Simulation summary

We ran LDA on InGa2AlSb4 (No. 160) (remark: without LO-TO splitting) and found that its ω_max(Γ) is 324 cm-1.
When MoSSe (No. 187) (+2% equibiaxial strain in (0001), other strain components zero) is calculated with MACE-MPA-0+D3(BJ) (machine-learned potential) (remark: without LO-TO splitting), the ω_max(Γ) is 448 cm-1. Experimentally, MoSSe (P3m1) has a highest zone-centre phonon of 442 cm⁻¹ (film, 1 layer, 10 K, Raman).
When WVSe4 (No. 65) is calculated with revTPSS, the net magnetization is 0.17 μB/atom.
We ran r2SCAN on Sr2Ca2Bi2O (No. 44) and found that its arithmetic mean of the Voigt and Reuss shear moduli is 26.96 GPa and its polycrystalline Young's modulus (Hill) is 65.74 GPa.
We ran SevenNet-l3i5 (machine-learned potential) on Fe2Mo (P63/mmc) and found that its formation energy is -0.07 eV atom⁻¹.
We ran PBE on FePt (Pm-3m) (remark: not the ground state) and found that its average volume per atom is 14.3 Å^3/atom. When FePt (P4/mmm) is measured, the volume is 13.80 Å³/atom (diffraction).
When Pt2CuZn (No. 225) is calculated with PBEsol, the formation energy is -0.36 eV atom⁻¹.
We ran optB88-vdW on TaP (No. 187) (in the MoP lattice) and found that its bulk elastic modulus is 278 GPa. In experiments on unstrained TaP (I41md), the bulk modulus is 225 GPa (synchrotron XRD in a diamond anvil cell).
We ran PBE+U on Ni2VCr3O8 (No. 8) and found that its average volume per atom is 10.9 Å^3/atom.
We ran PBE on Sr3MgNb2O9 (No. 164) (uniaxial [11-20] strain of -0.5%) and found that its lattice parameter a is 5.703 Å, its unit-cell edge length c is 7.012 Å, its density is 5.203 g cm⁻³, its ⟨d_NN⟩ is 2.143 Å, its shortest bond length from Sr to its first coordination sphere is 2.831 Å and its maximum first-shell bond length around strontium is 2.894 Å. In experiments on unstrained Sr3MgNb2O9 (hexagonal perovskite, P-3m1), a = 5.638, c = 6.92 Å (ceramic, 298 K) and the density is 5.378 g/cm³ (ceramic, X-ray density).
We ran LDA on HfTi3Si4 (No. 6) (+3% isotropic strain within the (001) plane) and found that its density of states within about 0.2 eV of the Fermi energy is 0.328 states/eV per atom.
When PdMnSb (No. 119) is calculated with PBEsol (remark: not the ground state), the formation energy is -0.16 eV atom⁻¹.
When GaAl3Sb4 (No. 25) is calculated with LDA, the average volume per atom is 27.2 Å^3/atom.
We ran PBEsol on Al8P3As5 (No. 6) ([001] axis strained by -3.6%, remaining dimensions unchanged) (remark: doubtful) and found that its relative permittivity ε_r (electronic contribution, averaged over directions) is 8.972 and its isotropically averaged refractive index n(λ → ∞) is 2.995.
When Ta2VN3 (R32) is calculated with LDA (remark: without LO-TO splitting), the ω_max(Γ) is 655 cm-1.
When Ta3TiSi8 (No. 21) (uniaxial [010] strain of -1.2%) is calculated with PBEsol, the density of states within about 0.4 eV of the Fermi energy is 0.312 states/eV per atom, the strain energy is 2.086 meV atom⁻¹ and the longitudinal stress in uniaxial tension (+) or compression (−) is -3.868 GPa.
When Ba2PbSnO6 (No. 123) (uniaxial [110] strain of -1%) is calculated with PET-OMAD-S (machine-learned potential), the average volume per atom is 14.8 Å^3/atom.
When BaSrRuO4 (No. 107) (-1% isotropic strain within the (001) plane) is calculated with PET-MAD-S 1.6 (machine-learned potential), the average volume per atom is 14.2 Å^3/atom.
We ran PBE on Li3CuB4C4 (No. 10) (uniaxial [001] strain of +1.5%) and found that its lattice parameter a is 4.771 Å, its cell length b is 2.764 Å, its unit-cell edge length c is 7.579 Å, its density is 2.988 g cm⁻³, its ⟨d_NN⟩ is 1.800 Å and its shortest bond length from B to its first coordination sphere is 1.588 Å.
We ran PBE+D3(BJ) on HfPtS4 (No. 10) and found that its calculated min. direct gap is 0.917 eV.
When TiAsCl (No. 156) (-1% isotropic strain within the (0001) plane) is calculated with LDA (remark: without LO-TO splitting), the ω_max(Γ) is 330 cm-1.
We ran LDA on 2H-MoTe2 (at a pressure of 1 GPa) and found that its m_h* (harmonic average over directions) is 1.273 m₀.
When CdZnGeO4 (No. 74) is calculated with PBEsol, the density is 6.382 g cm⁻³, the ⟨d_NN⟩ is 1.970 Å, the lattice parameter a is 6.032 Å, the cell length b is 6.092 Å, the unit-cell edge length c is 8.905 Å and the average of the 6 shortest interatomic distances from the Ge site is 1.966 Å.
We ran LDA on cassiterite (SnO2) (+1% isotropic strain within the (110) plane) and found that its lowest zone-center optical phonon frequency (negative if imaginary) is 103.3 cm-1.
When WTi3CN3 (No. 156) (uniaxial [11-20] strain of +0.5%) is calculated with GFN1-xTB (tight binding), the average volume per atom is 9.7 Å^3/atom.
We ran r2SCAN on ZrSiC2 (No. 186) and found that its calculated bandgap is 1.12 eV.
We ran PBEsol on fluorite CdF2 (Fm-3m) (-4.5% uniaxial strain along [110], other dimensions held) and found that its electron effective mass is 0.37 m₀. In the lab, unstrained CdF2 (Fm-3m) shows an electron mass of 0.4 m_e.
When Al6P5As (No. 156) (at a pressure of 1 GPa) is calculated with rSCAN, the calculated min. direct gap is 2.595 eV.
When In3GaSe4 (P3m1) is calculated with PBE0@PBE, the calculated min. direct gap is 1.667 eV.
When Ag2AlGaSe4 (Aem2) is calculated with PBE, the calculated bandgap is 0.00 eV.
When GaTaAs2Cl2 (Pm) (at 1 GPa) is calculated with HSE06@PBE, the calculated min. direct gap is 0.991 eV.
We ran PBEsol on Pb4Zr2Sb2O13 (No. 44) and found that its calculated bandgap is 1.50 eV.